Simulation summary

When Li4In2Al2Se3S5 (space group P1) (+0.5% biaxial strain in the (100) plane) is calculated with hybrid DFT (HSE06), the computed energy gap is 3.6 eV. We ran DFT-LDA on Al5P2Bi3 (space group Imm2, orthorhombic) (remark: doubtful: it includes the strain energy of another functional's geometry) and found that its enthalpy of formation is -0.1 eV per atom. When Ga5As4Sb (space group R-3m) (on the lattice of In5As4Sb) is calculated with DFT-LDA, the computed energy gap is 0.0 eV. We ran r2SCAN+rVV10 on C14H4Te12 (space group P-1) and found that its V/N is 21 Å³ per atom. When AgZnNbO4 (space group I-4, tetragonal) (+0.75% biaxial strain parallel to (001)) is calculated with hybrid DFT (HSE06), the V/N is 17 Å³ per atom. We ran DFT (r2SCAN) on Sr2AgSb (space group Fm-3m) and found that its Hill shear modulus is 24.01 GPa, its polycrystalline Young's modulus (Hill) is 59.14 GPa, its C11 is 77.36 GPa, its C12 is 16.43 GPa and its C44 is 20.46 GPa. We ran PBEsol+DMFT on Mn4CoPtNi4 (space group P4/m) (+1% biaxial strain in the (001) plane) (remark: not the ground state) and found that its largest long-lived d-shell local moment in the paramagnetic state is 3.411 μB and its largest unscreened (instantaneous) d-shell local moment is 3.601 μB. We ran PBEsol+DMFT on Mn3CoSn4 (space group P4/mmm, tetragonal) and found that its largest long-lived d-shell local moment in the paramagnetic state is 3.603 μB and its largest unscreened (instantaneous) d-shell local moment is 3.725 μB. In the lab, BaMnSb2 (I4/mmm) shows an ordered moment of 3.95 μB (for Mn, at 4 K, by neutron diffraction, on a single crystal). We ran B3PW91 on BaMnSb2 (space group P4/nmm, tetragonal) and found that its maximum local spin moment is 4.283 μB. We ran HSE06+BSE on CaO (space group P6_3/mmc, hexagonal) and found that its median optical transition energy is 8.164 eV. We ran LAK on Co2AuSn4 (space group R-3m, rhombohedral) (pressure: 2.5 GPa) and found that its density of states N(E) averaged over approximately EF ± 0.2 eV is 0.453 states/eV per atom. We ran DFT (r2SCAN) on TiZrBi (space group P4/nmm) (remark: without LO-TO splitting) and found that its ω_max(Γ) is 222 cm⁻¹. When Sn2GeMgSe4 (space group Pm, monoclinic) is calculated with r2SCAN+rVV10, the crystallographic density Dx is 5.407 g/cm^3, the mean nearest-neighbour distance is 2.645 angstrom, the length of lattice vector a is 4.292 angstrom, the cell length b is 4.022 angstrom, the lattice parameter c is 11.68 angstrom and the conventional unit-cell parameter β is 97.91 deg. We ran vdW-DF3-opt2 on HfTiCr4 (space group Pmma) (-1.5% uniaxial strain along [100]) and found that its density of states N(E) averaged over approximately EF ± 0.4 eV is 0.728 states/eV per atom. We ran PET-OMAD-S (machine-learned potential) on Ba2Ag4InGe3 (space group P-4m2, tetragonal) and found that its enthalpy of formation is -0.3 eV per atom. Measurements on unstrained Nb2Se (C2/m) find a volume of 18.51 Å³/atom (diffraction). When Nb2Se (space group P4/nmm, tetragonal) (-2% biaxial strain parallel to (001)) is calculated with GFN1-xTB (tight binding) (remark: doubtful: it relaxed to a cell whose proportions differ from the given one's by over 8%), the V/N is 17 Å³ per atom. As measured, unstrained MgMoO4 (C2/m) has a volume of 13.23 Å³/atom (293 K, diffraction). When beta-MgMoO4 (space group C2/m, monoclinic) (+3% axial strain in the [100] direction) is calculated with hybrid DFT (HSE06), the V/N is 14 Å³ per atom. We ran DFT (r2SCAN) on In3AlN2As2 (space group P3m1) and found that its length of lattice vector a is 3.790 angstrom, its lattice parameter c is 12.84 angstrom, its crystallographic density Dx is 5.713 g/cm^3 and its mean nearest-neighbour distance is 2.300 angstrom. When PdNi3 (space group I4/mmm, tetragonal) is calculated with DFT (PBEsol), the lowest optical phonon frequency at Γ (imaginary shown as negative) is 124.6 cm⁻¹. When V2PdSi2 (space group P4/mbm, tetragonal) (-0.75% biaxial strain parallel to (001)) is calculated with DFT (r2SCAN), the length of lattice vector a is 6.210 angstrom, the lattice parameter c is 3.436 angstrom, the crystallographic density Dx is 6.627 g/cm^3, the mean nearest-neighbour distance is 2.393 angstrom, the shortest Pd–neighbor distance in the first coordination shell is 2.431 angstrom and the longest center-to-vertex distance in the Pd coordination polyhedron is 2.431 angstrom. We ran MACE-MPA-0 (machine-learned potential) on TaCu2Al5 (space group I4/mmm, tetragonal) and found that its lowest optical phonon frequency at Γ (imaginary shown as negative) is 98.90 cm⁻¹. When Zn3S2Se (space group R3m, rhombohedral) is calculated with DFT (PBEsol), the me* is 0.14 m_e. We ran DFT (PBEsol) on Rb4CuAu3O8 (space group Cm) and found that its V/N is 21 Å³ per atom. We ran AM05 on Ca2Co2Cu (space group Immm, orthorhombic) (remark: doubtful: it includes the strain energy of another functional's geometry) and found that its enthalpy of formation is 0.2 eV per atom. We ran SevenNet-l3i5 (machine-learned potential) on Y4SbTe3 (space group Cmmm, orthorhombic) (remark: without LO-TO splitting) and found that its ω_max(Γ) is 154 cm⁻¹. When Mg2Ge2P3As (space group C2) is calculated with hybrid DFT (HSE06), the K0 is 69 GPa. We ran DFT (r2SCAN) on Zr3S4Te2 (space group C2/m, monoclinic) and found that its density of states N(E) averaged over approximately EF ± 0.2 eV is 0.125 states/eV per atom. Experimentally, unstrained V (Im-3m) has a volume of 13.86 Å³/atom (diffraction). When V (space group Im-3m) (+1% biaxial strain in the (111) plane) is calculated with MEAM (force field), the V/N is 14 Å³ per atom. We ran MVS on K2SrZn2S4 (space group C2/m) and found that its computed energy gap is 3.2 eV. When NbPt3 (space group I4/mmm) (-1.2% biaxial strain in the (001) plane) is calculated with vdW-DF3-opt1, the ⟨vF⟩ is 4.766 10⁵ m/s. We ran DFT (PBEsol) on Ir7Ag (space group Fmm2) and found that its computed energy gap is 0.0 eV. We ran hybrid DFT (HSE06) on SrSiF6 (space group R-3, rhombohedral) (remark: doubtful: it relaxed to a cell whose proportions differ from the given one's by over 8%) and found that its V/N is 16 Å³ per atom.